Calculated properties

shandite (Ni3Pb2S2), +1% biaxial strain in the (0001) plane
functional: r2SCAN
volume: 18.0 Å³/atom
measured: unstrained Ni3Pb2S2 (R-3m): volume = 17.51 Å³/atom (diffraction)